DFT results

formula; symmetry; system; method; remark; result; observed
SrNi2B2N; I4/mmm; -; HSE06; -; atomic volume 11.2 Å³/atom; -
orthorhombic V2NiSi2; Immm, orthorhombic; -; AM05; -; DOS near EF (about ±0.2 eV) 0.517 states/eV per atom; -
tetragonal BePd2; I4/mmm, tetragonal; -; HSE06; -; E_form -0.63 eV/atom; -
cubic Cd3ZnO4; P-43m, cubic; -; MACE-MPA-0 (machine-learned potential); -; atomic volume 15.7 Å³/atom; -
HgZn4Te5; I-4m2; +2.4% shear strain between [100] and [001]; PET-OMat-S (machine-learned potential); -; minimum optical phonon frequency ω_min at the Γ point (imaginary modes negative) 26.59 1/cm; -
rhombohedral KAg2SbCl6; R-3, rhombohedral; -; PBEsol; doubtful; mh* (harmonic average over directions) 4.393 m_e; -
rhombohedral LiK2BiF6; R-3, rhombohedral; -; PBEsol; -; atomic volume 15.6 Å³/atom; -
SnPb3F4Br4; Cm; +1.6% uniaxial strain along [010]; rVV10; -; "unit cell dimension a 12.22 angstrom; cell parameter along the b axis 9.158 angstrom; unit-cell parameter c 6.532 angstrom; crystallographic density Dx 5.823 g/cm³; mean nearest-neighbour distance 2.585 angstrom; shortest Sn nearest-neighbour distance 2.201 angstrom"; -
trigonal CaY2Te3; P-3m1, trigonal; -; HSE06; -; calculated electronic band gap 0.00 eV; -
orthorhombic TiMoC; Pmn21, orthorhombic; -; BEEF-vdW; -; DOS near EF (about ±0.2 eV) 0.397 states/eV per atom; -
monoclinic Sr3Ca3GeO8; C2/m, monoclinic; under biaxial strain of +3% in the (001) plane; r2SCAN; -; atomic volume 16.0 Å³/atom; -
monoclinic Si2STeSe2; Cm, monoclinic; -; r2SCAN+D3(BJ); -; "mean bond length at the Se site for 2-fold coordination 2.284 angstrom; mean bond length at the Te site for 2-fold coordination 2.494 angstrom"; -
monoclinic Ba4AsBrCl4; Cm, monoclinic; -; HSE06; -; atomic volume 37.6 Å³/atom; -
half-Heusler TaPtGa; -; -; PBEsol; -; calculated minimum direct band gap 0.994 eV; -
cubic Y2CuAl; Fm-3m, cubic; -; PBEsol; without LO-TO splitting; highest optical phonon frequency at Γ 251 1/cm; -
rhombohedral Sn2AsSe; R-3m, rhombohedral; -; SevenNet-0 (machine-learned potential); -; minimum optical phonon frequency ω_min at the Γ point (imaginary modes negative) -34.25 1/cm; -
Ca2LaNbO6; R3; +1% biaxial strain in the (0001) plane; r2SCANh; -; calculated minimum direct band gap 5.144 eV; -
CdZn3Hg2S5Se; Cm; on the lattice of MgZn3Hg2S5Se; HSE06; -; minimum optical phonon frequency ω_min at the Γ point (imaginary modes negative) 20.58 1/cm; -
rhombohedral Rb3NbSeTe3; R3m, rhombohedral; under biaxial strain of -2.4% in the (0001) plane; PBEsol; doubtful; static relative permittivity 9.3; -
cubic GaNbO4; F-43m, cubic; -; optB88-vdW; -; E_form -2.40 eV/atom; -
hexagonal Ti3Co2Ir3; P-62m, hexagonal; -; r2SCAN; -; minimum optical phonon frequency ω_min at the Γ point (imaginary modes negative) 86.20 1/cm; -
Sr2PbO4-type Cd2SnO4; -; -; HSE06; -; calculated electronic band gap 2.08 eV; -
tetragonal MgZn3O4; P-4m2, tetragonal; under biaxial strain of +3% in the (001) plane, other dimensions fixed; HSE06; -; calculated minimum direct band gap 2.768 eV; MgZn3O4 (alloy, P63mc): band gap = 3.83 eV (film, optical absorption)
rhombohedral TaNbCo3Cu; R3m, rhombohedral; under biaxial strain of +3% in the (0001) plane; r2SCAN; -; atomic volume 13.1 Å³/atom; -
hexagonal TiMoCAs; P63mc, hexagonal; -; PBEsol; -; bulk modulus K 211 GPa; -
CaLiBi; I4/mmm; on the lattice of CaMgBi; optB86b-vdW; -; DOS near EF (about ±0.2 eV) 0.307 states/eV per atom; -
cubic Li3Sb; -; -; PBEsol; -; minimum optical phonon frequency ω_min at the Γ point (imaginary modes negative) 177.9 1/cm; -
CoGa2Se4; I-42m; +1.5% biaxial strain in the (001) plane, other dimensions held; LDA; -; largest atomic spin magnetic moment 2.046 Bohr magnetons; -
cubic TaNb3C4; Pm-3m, cubic; -; r2SCAN; -; atomic volume 11.2 Å³/atom; -
triclinic Cs3KLi4O4; P1, triclinic; -; PBEsol; -; atomic volume 24.6 Å³/atom; -
trigonal In4N3As; P3m1, trigonal; uniaxially strained by -3.6% along [0001], zero transverse strain; r2SCAN; -; mean nearest-neighbour distance 2.195 angstrom; -
monoclinic In2AlP3; Cm, monoclinic; -; PBEsol; -; DOS near EF (about ±0.2 eV) 0.355 states/eV per atom; -